Simulation summary

Au2Cu2SnBi (Cmmm) by DFT-PBEsol -> enthalpy of formation -0.06 eV/atom
Hf3Pd2Al3 (P-62m), -2% [1-100] uniaxial strain by PBEsol+DMFT -> computed band gap Eg 0.00 eV
CsMgIrCl6 (P312) by PET-MAD-S 1.6 (machine-learned potential) -> lowest zone-center optical phonon frequency (negative if imaginary) 47.50 1/cm
SnGeSTe (Pm) by DFT (LDA) -> computed direct band gap 0.623 eV
Ba3NbFe2S9 (P-3m1), 0.5 GPa by DFT-PBEsol -> magnetic moment per atom 0.44 μB per atom
TeAsI (P3m1) by sX-LDA -> cell volume per atom 30.0 Å3/atom
AsOF (P21) by r2SCAN+D3(BJ) -> enthalpy of formation -1.72 eV/atom
Pt2NiCuAl6 (P3m1) by DFT-r2SCAN -> density 7.439 g/cc, mean NN distance 2.460 Å, cell length a 4.141 Å, c 10.14 Å, avg. NN distance at the Cu site (11 neighbors) 2.611 Å
Ba2BiSb3S8 (Cm) by rev-vdW-DF2 -> electron band mass 0.32 m_0
HfPd5Al4 (P4/mmm) by LDA (VWN) -> density of electronic states g(E) within roughly 0.2 eV on either side of the Fermi level 0.506 states/eV per atom
chalcopyrite CdSnAs2 by DFT-PBEsol -> C44 31.82 GPa, isotropic Poisson ratio (VRH) 0.310, polycrystalline longitudinal elastic wave velocity vl 3.913 km/s, isotropic aggregate VS 2.055 km/s, Debye characteristic temperature from elastic data 225.5 K; vs measured: transverse speed of sound 2.06 km/s, Debye temperature 234 K (chalcopyrite, calorimetric, 0 K value, low-temperature specific heat)
Co2AlCu (P4mm) by DFT (LDA) (remark: without LO-TO splitting) -> highest phonon wavenumber at q = 0 (without LO–TO splitting) 341 1/cm
RuWO5 (Amm2), +0.75% biaxial strain in the (100) plane by PET-OMat-S (machine-learned potential) -> cell volume per atom 13.6 Å3/atom
Pd9CuSn2 (P4/mmm) by MVS -> density of electronic states g(E) within roughly 0.4 eV on either side of the Fermi level 0.710 states/eV per atom
scheelite-type LuVO4, +2.4% strain along [100], no Poisson relaxation by DFT-HSE06 -> computed band gap Eg 4.08 eV; vs measured: unstrained LuVO4 (I41/amd): band gap 3.87 eV (luminescence excitation spectra)
HfZr3Se12 (Cm), +3% [010] uniaxial strain by HSE06+D3 -> computed band gap Eg 1.36 eV
TaRuCu3Pt (Cc) by PET-MAD-S 1.6 (machine-learned potential) -> B0 211 GPa
EuPdGe3 (I4mm) by DFT-PBEsol -> maximum atom-resolved spin moment 6.512 μB
GeSi10C5 (P3m1), 16 GPa by vdW-DF3-opt2 -> density of electronic states g(E) within roughly 0.4 eV on either side of the Fermi level 0.256 states/eV per atom
LaScAl2O6 (Imm2) by DFT-PBEsol -> cell volume per atom 10.2 Å3/atom
V3Re4Si (Pmmm) by DFT (LDA) (remark: doubtful: it includes the strain energy of another functional's geometry) -> enthalpy of formation -0.34 eV/atom
CuGaClBr3 (P1) by DD-r2SCANH -> computed band gap Eg 4.48 eV
LaNiO6Cl (P312) by mBEEF (remark: not the ground state) -> maximum atom-resolved spin moment 1.618 μB
Cu2Al3 (P-3m1), +1.6% biaxial strain in the (10-10) plane, other dimensions held by DFT-r2SCAN -> mean NN distance 2.489 Å, distance from copper to the closest atom in its first coordination shell 2.483 Å, largest Cu–ligand distance in the first coordination shell 2.905 Å
ZrTaMo6 (Amm2) by HSEsol -> cell volume per atom 16.0 Å3/atom
Fe2Pd3Pt2Ni (Pmm2) by DFT-r2SCAN -> density 13.11 g/cc, mean NN distance 2.613 Å, cell length a 2.707 Å, length of lattice vector b 5.397 Å, c 7.629 Å, avg. NN distance at the Pd site (13 neighbors) 2.781 Å
Ba2Pb4HfO8 (I4/mmm), 3 GPa by N12-SX -> computed direct band gap 1.859 eV
SrFe2Se4 (I4/m), (001)-plane biaxial strain: +0.8% by DFT-r2SCAN (remark: doubtful) -> cell volume per atom 25.0 Å3/atom
Al2BN2P (P3m1) by BLYP -> density of electronic states g(E) within roughly 0.4 eV on either side of the Fermi level 0.126 states/eV per atom
Nb2Mo3 (R-3m) by MACE-MPA-0 (machine-learned potential) (remark: without LO-TO splitting) -> highest phonon wavenumber at q = 0 (without LO–TO splitting) 235 1/cm
In3GaTe4 (P3m1) by r2SCAN+D3(BJ) -> enthalpy of formation -0.43 eV/atom
SrLa2SnO6 (R-3), with the lattice vectors of CaLa2SnO6 by WC -> orientationally averaged effective hole mass (harmonic average) 1.127 m_0